[SevenNet-0 (machine-learned potential)] intermetallic NiAgIn4 [I422] (remark: without LO-TO splitting): highest Γ-point phonon frequency = 146 cm^-1
[DFT (PBEsol)] hafnium germanide (Hf2Ge) [I4/mcm], (101) face, 4.1 Å thin film: near-Fermi-level density of states (DOS, window half-width ≈ 0.2 eV) = 1.138 states/eV per atom
[DFT (PBE)] Ge3SSeTe (010) [Cm], 8.0 Å thin film: calculated energy band gap = 0.76 eV
[PBE+D3(BJ)] WSSe [P-6m2], Sb incorporated on the S sublattice, on 1 of 8 sublattice sites: calculated max. energy gap near E_F = 0.688 eV, calculated ε(lowest unoccupied) − ε(highest occupied) = 0.000 eV; vs lab value: WSSe (P3m1): optical gap = 1.84 eV (film, 1 layer, photoluminescence band centre)
[PBE+D3] Sb2Se2Te [R-3m], Ge incorporated on the Sb sublattice, at a (0001) biaxial strain of +3% (ordered structure's axes), site fraction 1/14 (remark: doubtful: it includes the strain energy of another functional's geometry): substitution energy = 0.21 eV
[CHGNet 0.3.0+D3(BJ) (machine-learned potential)] 2H-aluminum phosphide (10-10), 13.5 Å thin film: surface formation energy = 0.74 J m⁻²
[optB86b-vdW] W2Si3Ge [Amm2], (010) surface, 4.6 Å film (remark: doubtful): near-Fermi-level density of states (DOS, window half-width ≈ 0.2 eV) = 0.791 states/eV per atom
[vdW-DF-cx] tungsten molybdenum silicide (W3MoSi8) [Cmmm], (010) face, 7.9 Å thin film (remark: doubtful: it includes the strain energy of another functional's geometry): surface formation energy = 2.82 J m⁻²
[DFT (PBEsol)] gallium arsenide, Sb incorporated on the As sublattice, on 1 of 16 sublattice sites: unit-cell parameter a = 5.717 Å, avg. dopant–NN distance (4 neighbors) = 2.597 Å, relative change in volume per atom = 1.421 %
[DFT (PBE)] cadmium indium aluminum oxide (CdInAlO4) [R3m], (11-20) face, 6.7 Å thin film: E_vac − E_VBM = 6.05 eV
[r2SCAN meta-GGA] cubic rhenium trioxide [Pm-3m]: unit-cell parameter a = 3.746 Å; vs lab value: a = 3.742 Å (ReO3 type, simple cubic)
[DFT (PBEsol)] TaNbN2 [Amm2], neutral N vacancy, under +3% of biaxial strain in the (11-20) plane, 32-atom cell: near-Fermi-level density of states (DOS, window half-width ≈ 0.4 eV) = 0.275 states/eV per atom